DFT results

We ran PBE+SOC on KBiTi₂O₆ in Fm-3m, cubic (external pressure of 8 GPa) and found that its volume is 11.6 Å³/atom.

We ran PBE on SmVB₄ in Pbam, orthorhombic and found that its volume is 10.4 Å³/atom.

We ran PBEsol on Ba₂ZrTiO₆ in Pmm2, orthorhombic (biaxial ε_∥ = -1%, (001) plane) and found that its volume is 13.7 Å³/atom.

When Hg₂SeTe in R-3m, rhombohedral is calculated with MACE-MPA-0 (machine-learned potential), the volume is 27.1 Å³/atom.

When delta-tantalum nitride is calculated with r2SCAN, the volume is 10.6 Å³/atom. In the lab, TaN (P6/mmm) shows a volume of 11.28 Å³/atom (diffraction).

When nickel trialuminide in R-3m, rhombohedral (+0.75% axial strain in the [0001] direction) is calculated with EAM (force field) (remark: doubtful: it relaxed to a cell whose proportions differ from the given one's by over 8%), the volume is 14.2 Å³/atom.

When GeSnO₄ in P-4m2, tetragonal is calculated with rigid-ion Morse (force field), the volume is 11.3 Å³/atom.

When CaMg₂Bi₂ in P-3m1, trigonal (+1% axial strain in the [1-100] direction) is calculated with PBEsol+D3, the volume is 29.2 Å³/atom. In experiments on unstrained CaMg2Bi2 (P-3m1), the volume is 29.57 Å³/atom (173 K, diffraction).

When Mn4Bi3As in P-6m2 is calculated with MACE-MPA-0 (machine-learned potential), the volume is 21.5 Å³/atom.

We ran PBE on GeSi3O8 in Immm (+2.25% biaxial strain in the (001) plane) and found that its volume is 8.8 Å³/atom.

We ran PBE on CuSiSb₂ in P4/mmm, tetragonal (external pressure of 6 GPa) and found that its volume is 19.4 Å³/atom.

We ran PET-MAD-S 1.6 (machine-learned potential) on cubic TiS2 in Fd-3m and found that its volume is 19.6 Å³/atom. In the lab, TiS2 (C2/m) shows a volume of 39.12 Å³/atom (diffraction).

We ran PET-MAD-S 1.6 (machine-learned potential) on GaAlN₂ in P3m1, trigonal and found that its volume is 10.9 Å³/atom.

We ran PBE on PdIr in R-3m (+1.2% biaxial strain in the (0001) plane) and found that its volume is 15.0 Å³/atom.

We ran AM05 on TiMo in R-3m, rhombohedral and found that its volume is 15.7 Å³/atom.

When BiGaO₃ in Pm-3m, cubic is calculated with optB88-vdW, the volume is 12.0 Å³/atom.

We ran PBEsol on Cr3Hf2ZrN6 in Amm2 (at 4 GPa) and found that its volume is 10.1 Å³/atom.

When CdPb₂Se₂Te in Imm2, orthorhombic is calculated with MACE-MPA-0 (machine-learned potential), the volume is 29.8 Å³/atom.

We ran PET-OMat-S (machine-learned potential) on Hf₃NbFe₈ in P3m1, trigonal and found that its volume is 13.7 Å³/atom.

When LaY₂ScO₆ in R3, rhombohedral (+2% axial strain in the [11-20] direction) is calculated with MACE-MPA-0 (machine-learned potential), the volume is 14.7 Å³/atom.

We ran PBE on LaAgSb₂ in P4/nmm, tetragonal and found that its volume is 27.3 Å³/atom.

We ran EAM (force field) on awaruite (Ni₃Fe) and found that its volume is 10.4 Å³/atom. When it is measured, the volume is 11.14 Å³/atom (diffraction).

When silica in P6₄22, hexagonal (+3% axial strain in the [1-100] direction) is calculated with r2SCAN, the volume is 13.8 Å³/atom. Experiment gives unstrained SiO2 (P6222) a volume of 13.23 Å³/atom (diffraction).

We ran LAK on Ta₅NbSb₂ in P-4m2, tetragonal (biaxial ε_∥ = -2%, (001) plane) and found that its volume is 18.5 Å³/atom.

When TiTaW₂Mo₄ in R-3m, rhombohedral (biaxial ε_∥ = +1%, (0001) plane) is calculated with PBEsol, the volume is 15.8 Å³/atom.

When CoTi₂Al in R3m, rhombohedral is calculated with EAM (force field) (remark: doubtful: it relaxed to a cell whose proportions differ from the given one's by over 8%), the volume is 15.9 Å³/atom.

We ran PBE+U on Li4BiCo3O8 in C2/m and found that its volume is 10.0 Å³/atom.

We ran vdW-DF on palmierite-type strontium orthovanadate (+1.2% axial strain in the [0001] direction) and found that its volume is 15.1 Å³/atom. When unstrained Sr3V2O8 (R-3m) is measured, the volume is 14.10 Å³/atom (diffraction).

When AgLiMnS₂ in I-4m2, tetragonal is calculated with PBEsol (remark: not the ground state), the volume is 16.9 Å³/atom.

We ran rSCAN on hcp ruthenium and found that its volume is 13.5 Å³/atom. In the lab, it shows a volume of 13.57 Å³/atom (diffraction).

We ran PBE on cubic double perovskite strontium chromium rhenium oxide (biaxial ε_∥ = +3%, (111) plane) (remark: doubtful) and found that its volume is 12.6 Å³/atom.

When wurtzite gallium arsenide (biaxial ε_∥ = -1%, (10-10) plane) is calculated with PBEsol, the volume is 22.3 Å³/atom. When unstrained GaAs (F-43m) is measured, the volume is 22.59 Å³/atom (diffraction).